Calculated properties

## Cs₃KRb₂Cl₃Br₃ (Cmm2, #35), +1.2% isotropic strain within the (010) plane
PBE results
volume: 37 Å³ per atom

## ZrOS (P213), +1.5% biaxial strain in the (001) plane
PET-OMAD-S (machine-learned potential) results
volume: 15 Å³ per atom
experiment: unstrained ZrOS (P213): volume = 15.40 Å³/atom (diffraction)